First-principles data

crystal  symmetry  theory  result  observed
CsCl-type lanthanum monotelluride  -  r2SCAN  aggregate compressional wave velocity VP 3.678 km s⁻¹; aggregate shear-wave velocity VS 1.963 km s⁻¹; ΘD (elastic) 208.6 K  LaTe (Fm-3m): Debye temperature = 175 K (calorimetric, low-temperature specific heat)
YTaO4  P-4m2  rev-vdW-DF2  formation energy from the elements -3.3 eV/atom  YTaO4 (M' monoclinic, P2/c): formation enthalpy = -2067 kJ/mol, or -3.571 eV/atom (powder, 298 K, oxide melt solution calorimetry with literature oxide enthalpies)